Calculated properties

At the r2SCANh level, Ca3MoO6 [R-3] shows a calculated direct band gap of 3.84 eV and a volumetric mass density of 3.78 g/cm^3.
According to DFT (PBE), K3Si2F11 [I4/mmm] has a volumetric mass density of 2.53 g/cm^3, a ΔE vs. competing phases of 8 meV atom⁻¹ and a cohesive energy (E_coh) of 4.67 eV/atom.
According to r2SCAN+U, K4V7SbO20 [Pm] has a cell volume per atom of 15 Å³/atom.
According to DFT (r2SCAN), BaSrTa2O6 [Fm-3m] has a G-modulus of 94.1 GPa and an elastic modulus (E) of 244 GPa.
According to DFT (PBE), SnGeSe2 [Pmc21] has a cell volume per atom of 26 Å³/atom.
According to r2SCAN+rVV10, BiAl2SbO6 [P6_3] has a cell volume per atom of 14 Å³/atom.
At the HSEsol level, Cs2NaLaBr6 [I4/m] shows a calculated band gap of 5.6 eV.
According to DFT (r2SCAN), TiFe7 [Im-3m] has a largest site-resolved magnetic moment of 2.71 μB, a net magnetization of 1.87 T and an unsigned degree of spin polarisation at E_F of 58 %.
According to r2SCANh, matlockite-type BiOI has a calculated direct band gap of 2.74 eV, a volumetric mass density of 7.63 g/cm^3 and a ΔE vs. competing phases of -21 meV atom⁻¹. Experiment gives BiOI (P4/nmm) a smallest direct gap of 1.94 eV (298 K, optical absorption) and a density of 7.922 g/cm³.
At the hybrid DFT (HSE06) level, Mg2GeSiP4 [Pc] shows a calculated direct band gap of 2.49 eV.
According to DFT (r2SCAN), CsLi(BF4)2 [P-4] has a total magnetic moment per atom of 0.0 μ_B/atom.
At the r2SCAN+rVV10 level, Mn2MoCl7 [C2] shows a formation energy from the elements of -1.5 eV/atom.
According to r2SCAN+rVV10, Ca5SiSb2 [P-3m1] has a calculated band gap of 0.6 eV.
At the r2SCAN+rVV10 level, Na2SrBi2O5 [P1] shows a calculated band gap of 2.5 eV.
According to G0W0 with the Bethe-Salpeter equation (from r2SCAN), Cs3Si5H [P6_3/mmc] (remark: estimated for the indirect exciton, with the direct one at 2.42 eV) has a calculated E_g^opt (G0W0+BSE) of 2.33 eV.
According to DFT (r2SCAN), K2LiBO3 [C2] has a cell volume per atom of 14 Å³/atom. Measurements on it find a volume of 13.66 Å³/atom (diffraction).
At the DFT (r2SCAN) level, La2YScO6 [R3] shows a total magnetic moment per atom of 0.0 μ_B/atom.
According to r2SCAN+rVV10, Li5CuAs2 [P-6m2] has a total magnetic moment per atom of 0.0 μ_B/atom.
At the r2SCAN+U fit to orders level, MnPtF6 [Fm-3m] (transition: Néel) shows a Curie-Weiss temperature from energy mapping of -98 K, a spin-wave bandwidth (total-energy mapping method) of 9 meV and a magnon speed from a fit to the energies of magnetic configurations of 6.5 km/s.
According to DFT (PBE), ZnIn2S4 [Pbam] has a cell volume per atom of 23 Å³/atom. Experimentally, ZnIn2S4 (R3m) has a volume of 22.65 Å³/atom (diffraction).
At the DFT (PBE) level, Ca5Ir3O12 [P-62m] shows a total magnetic moment per atom of 0.0 μ_B/atom.
According to DFT (r2SCAN), ZnCo2S4 [Pnma] has a volumetric mass density of 4.77 g/cm^3, a ΔE vs. competing phases of 178 meV atom⁻¹ and a cohesive energy (E_coh) of 3.70 eV/atom.
According to hybrid DFT (HSE06), LiBO2 [Pca21] has a formation energy from the elements of -2.5 eV/atom. Experiment gives LiBO2 (P21/c) a formation enthalpy of -2.674 eV/atom (298 K).
According to hybrid DFT (HSE06), CuHgSCl [Pbam] has a calculated direct band gap of 1.89 eV.